Simulation summary

According to r²SCAN+rVV10, B3 magnesium selenide has a computed Eg of 3.3 eV. When it is measured, the band gap is 4.05 eV (zinc blende, 300 K). According to r²SCAN+rVV10, Mg3NiSb (P-3m1) has a density of 3.99 g/cm3, a ΔE vs. competing phases of 116 meV atom⁻¹, an atomisation energy per atom of 2.82 eV per atom and a DOS(EF) of 0.37 per eV per atom. At the r²SCAN+rVV10 level, TiTa2O7 (P2_1/c) (spin-paired calculation) shows a formation energy from the elements of -3.2 eV per atom. At the DFT (r2SCAN) level, Ga8As7N (F-43m) shows a density of 5.39 g/cm3, a ΔE vs. competing phases of 135 meV atom⁻¹, an atomisation energy per atom of 3.32 eV per atom and a DOS(EF) of 0.06 per eV per atom. According to DFT (PBEsol), Zr3O (P6222) has a formation energy from the elements of -1.5 eV per atom. At the r²SCAN+rVV10 level, Sc(AsF6)F2 (C2/m) shows a density of 2.81 g/cm3, a ΔE vs. competing phases of -2 meV atom⁻¹ and an atomisation energy per atom of 4.50 eV per atom. According to r²SCAN+DMFT at 600 K with a fixed double counting, paramagnetic, MoMnIr6 (P-6m2) (double counting: fixed, bands: r2scan, kelvin: 600) has a DMFT-calculated electronic gap of the paramagnet of 0.0 eV, a DMFT local moment m_loc on long timescales of 1.98 μ_B and an instantaneous local moment from dynamical mean-field theory of 2.76 μ_B. According to DFT (PBEsol), SmPd3Al9 (R32) has a shear modulus G of 70 GPa and a Young's modulus of 173 GPa. At the r²SCAN+rVV10 level, GaSiSbSe (R3m) shows a computed difference between the minimum direct gap and the fundamental band gap of the freestanding monolayer of 0.09 eV, an isolated-layer ionization energy IE (work function if metallic) of 5.19 eV, a vacuum level offset ΔE_vac between the two sides of an isolated layer of 0.08 eV, a computed bandgap difference ΔEg (isolated layer minus bulk crystal) of 0.62 eV and a net magnetic moment per unit area of a freestanding monolayer of 0 μB per nm². At the r²SCAN+rVV10 level, Ti2Au5As2 (P2_1/m) shows a formation energy from the elements of -0.4 eV per atom. According to DFT (r2SCAN), Sc5CoSn3 (P6_3/mcm) has a shear modulus G of 51 GPa and a Young's modulus of 126 GPa. According to DFT (r2SCAN), Sr2NiGa5Si (Amm2) has a net magnetization of 0.0 μ_B/atom. According to r²SCAN+rVV10, GeWTe3 (Pnma) has a formation energy from the elements of 0.0 eV per atom. According to r²SCAN+rVV10, InGaSbSe (P-3m1) (orbitals: Ga In Sb Se) has an In p contribution to the monolayer conduction band minimum of 16 %, a relative Sb-s weight at the conduction band edge of the isolated layer of 2 %, a Sb p contribution to the monolayer conduction band minimum of 2 %, a relative Se-s weight at the conduction band edge of the isolated layer of 13 % and a Se p contribution to the monolayer conduction band minimum of 19 %. At the DFT (r2SCAN) level, Mg3NiU2Ru3SbO20 (Cmm2) shows a volume per atom of 11 Å3/atom. At the r²SCAN+rVV10 level, YMoSbO7 (P2_1/c) shows a net magnetization of 0.0 μ_B/atom. At the r²SCAN+U level, NiInO3 (Ibca) shows a formation energy from the elements of -1.4 eV per atom. According to DFT (r2SCAN), La2Ge2VN5 (C2) has a volume per atom of 16 Å3/atom. According to r²SCAN+U+rVV10, Co2Sb2O5 (P-1) has a maximum local magnetic moment of 2.56 μ_B, a net magnetization of 0.00 T and an energy of the lowest non-ferromagnetic order relative to the ferromagnetic state of -1 meV per magnetic atom. According to DFT (r2SCAN), NbPdZn2 (Fm-3m) has a maximum local magnetic moment of 0.59 μ_B, a net magnetization of 0.00 T, a spin polarization ratio at the Fermi energy (absolute value) of 0.00 % and an energy of the lowest non-ferromagnetic order relative to the ferromagnetic state of -6 meV per magnetic atom. According to r²SCAN+rVV10, MgMo3Co4Ge4 (P-43m) has a bulk modulus of 190 GPa. At the DFT (r2SCAN) level, the (0001) facet of La2Ni17 (R-3m) shows a surface energy σ of 2.0 J m-2. According to r²SCAN+rVV10, PtSi2P4 (P2/m) has a density of 4.69 g/cm3, a ΔE vs. competing phases of 45 meV atom⁻¹ and an atomisation energy per atom of 4.67 eV per atom. According to DFT (r2SCAN), Sc2WO5 (Pmm2) has a formation energy from the elements of -2.9 eV per atom. At the DFT (r2SCAN) level, Sr3Al5P (P-62m) shows a density of 3.17 g/cm3, a ΔE vs. competing phases of 302 meV atom⁻¹, an atomisation energy per atom of 3.21 eV per atom and a DOS(EF) of 0.35 per eV per atom. At the r²SCAN+rVV10 level, Ca3ZrO5 (C2/m) shows a net magnetization of 0.0 μ_B/atom. At the r²SCAN+D4 level, S (R-3) shows a volume per atom of 25 Å3/atom. In experiments on S (Fddd), the volume is 25.52 Å³/atom (diffraction). According to r²SCAN+rVV10, AuGaHfO3 (P2_1/c) has a formation energy from the elements of -2.5 eV per atom. At the DFT (r2SCAN) level, ZnHfMoO6 (P-1) shows a volume per atom of 11 Å3/atom. According to r²SCAN+U, MnFeSc2O6 (P21/m) has a shear modulus G of 80 GPa and a Young's modulus of 210 GPa. According to DFT (r2SCAN), ScAl3O6 (P-1) has a volume per atom of 9 Å3/atom. At the DFT (r2SCAN) level, YPaO4 (I4_1/amd) shows a volume per atom of 13 Å3/atom.